Simulation summary

Measurements on undoped Rb2TeBr6 (Fm-3m) find an optical gap of 2.07 eV (powder, UV-visible absorption edge). r²SCAN gives Cs at the Rb position (CsRb) in cubic rubidium hexabromotellurate (substitution level 1/8) a theoretical maximum gap around the Fermi energy of 2.144 eV and a theoretical highest occupied to lowest unoccupied eigenvalue gap of 2.144 eV.

HSE predicts that Hf2ZrSe6 [P-3m1, #164] has a theoretical maximum gap around the Fermi energy of 0.764 eV and a theoretical highest occupied to lowest unoccupied eigenvalue gap of 0.764 eV.